First-principles data

According to HSEsol, C14 GdRu2 has a volume of 17.3 A^3/atom. According to PBE+D3, hexagonal Sc3In (P6_3/mmc, #194) has a spin moment at the Sc site of 0.34 Bohr magnetons. In experiments on Sc3In (P63/mmc), the ordered moment is 0.066 μB (for Sc, magnetisation).